Calculated properties

When SnSiO4 [P2] (+1% biaxial strain in the (001) plane) is calculated with HSE03, the calculated E_gap is 4.3 eV.
We ran PET-OMat-S (machine-learned potential) on SnSi4 [R-3m] (-1.2% biaxial strain in the (10-10) plane) and found that its E(ε) − E(0) is 3.168 meV atom⁻¹ and its average in-plane stress (tensile positive) is -1.836 GPa.
When CoNiTi2O6 [R3] (+1.5% uniaxial strain along [0001]) is calculated with DFT (PBEsol), the maximum atom-resolved spin moment is 2.502 Bohr magnetons, the E(ε) − E(0) is 1.227 meV atom⁻¹, the uniaxial normal stress (compression negative) is 2.960 GPa, the DOS within ~0.2 eV of EF is 0.699 states/eV per atom and the degree of spin polarisation around EF is -100 %.
We ran r2SCAN meta-GGA on Al3AsSb2 [Cc] and found that its harmonic average of the effective mass of holes over crystal directions is 0.225 m₀ and its relative energy vs. Imm2 ordering is -2.529 meV atom⁻¹.
When LiCrS2 [C2/m] (+0.8% biaxial strain in the (001) plane) is calculated with r2SCAN meta-GGA, the calculated E_gap is 1.5 eV.
When ordered Sc0.25Al0.25Ga0.5N [R3m] (+1.6% biaxial strain in the (0001) plane) is calculated with DFT (PBE) (remark: without LO-TO splitting), the maximum zone-center phonon frequency (no LO-TO splitting) is 667 1/cm.
Experiment gives FeBr2 (P-3m1) a volume of 25.63 Å³/atom (293 K, diffraction). When CdI2-type FeBr2 is calculated with rev-vdW-DF2, the volume is 24 Å^3/atom.
When ordered BaTi0.5Zr0.5O3 [P4/mmm] (+2% uniaxial strain along [100]) is calculated with DFT (PBEsol), the electron band mass is 0.59 m₀.
We ran r2SCAN meta-GGA on WMo7N8 [Cm] (at 3 GPa) and found that its calculated E_gap is 0.0 eV.
When InGaAsSb [R3m] (+1% uniaxial strain along [0001]) is calculated with DFT (PBEsol), the strain averaged over the two transverse directions is -0.264 %.
When SiGe [P63/mmc] (-2.4% uniaxial strain along [11-20]) is calculated with DFT (PBEsol), the volume is 21 Å^3/atom.
We ran mBJ on ordered PbSn0.5Ge0.5F4 [P4mm] and found that its harmonic average of the effective mass of holes over crystal directions is 2.748 m₀.
We ran DFT (PBE) on Na2KS3 [Amm2] (+0.75% uniaxial strain along [100]) and found that its volume is 26 Å^3/atom.
When NiIn2 [I4/mmm] is calculated with DFT (PBE) (remark: doubtful), the average Fermi velocity is 7.169 10⁵ m/s.
When NbO2 [I4_1/a] is calculated with PBE0@PBE, the calculated minimum direct energy gap is 1.892 eV.
When NaCl-type SnAs is calculated with r²SCAN+rVV10, the calculated E_gap is 0.0 eV.
In experiments on AgIn2 (I4/mcm), the volume is 22.17 Å³/atom (diffraction). When AgIn2 [C2/m] is calculated with DFT-LDA, the volume is 21 Å^3/atom.
We ran PET-OMat-S (machine-learned potential) on In4Ga3P7 [R3m] and found that its c44 is 31.93 GPa, its polycrystalline Poisson's ratio ν (Hill average) is 0.264, its theoretical Vickers hardness (Hv, empirical model) is 5.425 GPa, its longitudinal sound speed in the polycrystalline material is 5.066 km/s, its polycrystalline transverse sound velocity is 2.868 km/s and its Debye temperature derived from elastic moduli is 329.0 K.
We ran HSEsol on In3Ga2AlP6 [Cm] and found that its calculated minimum direct energy gap is 1.782 eV.
When CuZr [Pm-3m] is calculated with DFT (PBEsol) (remark: doubtful), the total magnetic moment per atom is 0.1 μB per atom.
We ran RPBE on TaNbCN [P3m1] (+2.4% uniaxial strain along [0001]) and found that its calculated E_gap is 0.0 eV.
When ordered ScIn0.5Al0.5O3 [R3] is calculated with SevenNet-0 (machine-learned potential), the formation enthalpy is -2.9 eV per atom.
We ran revPBE on a two-dimensional crystal of V2O5 (+0.75% biaxial strain in its plane) and found that its electron affinity χ is 6.9 eV.
We ran DFT (PBEsol) on Pb2GaSbO6 [P4/mmm] (+1.5% uniaxial strain along [110]) and found that its calculated minimum direct energy gap is 0.586 eV.